First-principles data

Task: estimate the RPBE result for A15 V3Ga (Pm-3n).
Answer: cell parameter a 4.825 Å
Measurements on V3Ga (Pm-3n) find a = 4.817 Å (A15).

Task: estimate the HSE06 result for enargite-type Cu3PS4.
Answer: cell parameter a 7.297 Å, lattice parameter b 6.346 Å and unit-cell parameter c 6.082 Å
Experimentally, it has a = 7.282, b = 6.339, c = 6.075 Å (diffraction, on the paper's own axes).

Q: What does B3LYP give for Heusler Ni2TiSn?
A: The cell parameter a is 6.134 Å.
In experiments on Ni2TiSn (Fm-3m), a = 6.09 Å.

Q: What does revPBE give for β-LiAl (Fd-3m)?
A: The cell parameter a is 6.407 Å.
When it is measured, a = 6.37 Å (NaTl type, 300 K).

Task: estimate the GGA-PBEsol result for CoPS3 (C2/m).
Answer: cell parameter a 5.749 Å, lattice parameter b 9.934 Å, unit-cell parameter c 6.404 Å and interaxial angle β 107.13 deg
Experiment gives CoPS3 (C2/m) a = 5.901 Å (on the paper's own axes).

Task: estimate the r²SCAN result for double perovskite Ca2InNbO6.
Answer: cell parameter a 5.512 Å, lattice parameter b 5.722 Å, unit-cell parameter c 9.659 Å and interaxial angle β 124.95 deg

Task: estimate the r2SCAN+D4 result for Rb2AgVS4 (Fddd).
Answer: cell parameter a 5.799 Å, lattice parameter b 13.360 Å and unit-cell parameter c 23.059 Å
In the lab, it shows a = 5.82, b = 13.359, c = 23.184 Å (diffraction, on the paper's own axes).

Q: What does BEEF-vdW give for ThSi (Pnma)?
A: The cell parameter a is 7.980 Å, the lattice parameter b is 4.115 Å and the unit-cell parameter c is 5.910 Å.
Experiment gives ThSi (Pnma) a = 7.88, b = 4.15, c = 5.89 Å (diffraction, on the paper's own axes).

Task: estimate the vdW-DF3-opt2 result for ZnCr2Se4 (Fd-3m).
Answer: cell parameter a 10.503 Å
As measured, it has a = 10.498 Å (cubic spinel, 300 K, X-ray diffraction).

Q: What does RPBE give for rock-salt AgF (Fm-3m)?
A: The cell parameter a is 5.165 Å.
Experiment gives it a = 4.92 Å (rocksalt, 298 K).

Q: What does PBE+D3 give for vacancy-ordered double perovskite Cs2TeBr6?
A: The cell parameter a is 10.975 Å.
When Cs2TeBr6 (Fm-3m) is measured, a = 10.916 Å (single crystal, 293 K, single-crystal X-ray diffraction).

Task: estimate the B3LYP result for Pb4(BO3)2(SO4) (P2_1/c).
Answer: cell parameter a 7.093 Å, lattice parameter b 16.354 Å, unit-cell parameter c 9.807 Å and interaxial angle β 109.39 deg

Task: estimate the LAK result for Zr5Ge3 (P6_3/mcm).
Answer: cell parameter a 8.168 Å and unit-cell parameter c 5.694 Å
In the lab, it shows a = 7.99 Å (Mn5Si3 type, at 31.2% Ge).

Q: What does GGA-PBE give for Nowotny–Juza LiZnP?
A: The cell parameter a is 5.748 Å.
In the lab, it shows a = 5.76 Å.

Task: estimate the MS2 result for SmScO3 (Pnma).
Answer: cell parameter a 5.749 Å, lattice parameter b 7.966 Å and unit-cell parameter c 5.498 Å
When it is measured, a = 5.759, b = 7.963, c = 5.528 Å (orthorhombic perovskite, Pnma setting, powder X-ray diffraction, on the paper's own axes).

Task: estimate the r2SCANh result for GdRh2Si2 (I4/mmm).
Answer: cell parameter a 4.041 Å and unit-cell parameter c 9.990 Å
Measurements on GdRh2Si2 (I4/mmm) find a = 4.042, c = 9.986 Å (ThCr2Si2-type tetragonal, powder X-ray diffraction).

Task: estimate the vdW-DF3-opt2 result for Bi2O2Se (I4/mmm).
Answer: cell parameter a 3.902 Å and unit-cell parameter c 12.265 Å
Experiment gives it a = 3.886, c = 12.207 Å (high-resolution X-ray diffraction).

Q: What does r2SCANh give for Gd5Si3 (P63/mcm)?
A: The cell parameter a is 8.622 Å and the unit-cell parameter c is 6.371 Å.
In experiments on it, a = 8.51, c = 6.39 Å (Mn5Si3 type).

Task: estimate the vdW-DF-cx result for rubidium-intercalated graphite (RbC8).
Answer: cell parameter a 4.970 Å, lattice parameter b 8.608 Å and unit-cell parameter c 22.229 Å
Experiment gives it a = 4.95, c = 22.78 Å (on the paper's own axes).

Task: estimate the RPBE result for KCu3S2 (C2/m).
Answer: cell parameter a 14.878 Å, lattice parameter b 3.981 Å, unit-cell parameter c 8.603 Å and interaxial angle β 113.81 deg
As measured, it has a = 14.773, b = 3.946, c = 8.182 Å (single crystal, X-ray diffraction, on the paper's own axes).

Task: estimate the BLYP result for α-KNO3.
Answer: cell parameter a 6.790 Å, lattice parameter b 5.541 Å and unit-cell parameter c 9.371 Å
As measured, KNO3 (Pnma) has a = 6.431, b = 5.414, c = 9.166 Å (298 K, diffraction, on the paper's own axes).

Task: estimate the optB88-vdW result for CsCl-type TiRu.
Answer: cell parameter a 3.075 Å
In the lab, it shows a = 3.06 Å.

Q: What does revPBE give for Ca2Ge (Pnma)?
A: The cell parameter a is 7.777 Å, the lattice parameter b is 4.900 Å and the unit-cell parameter c is 9.175 Å.
Experiment gives it a = 7.734, b = 4.834, c = 9.069 Å (diffraction, on the paper's own axes).

Q: What does r²SCAN give for Au2HfAl (Fm-3m)?
A: The cell parameter a is 6.573 Å.
Measurements on it find a = 6.55 Å (Cu2AlMn type, from two-phase alloy of this nominal composition, X-ray powder diffraction).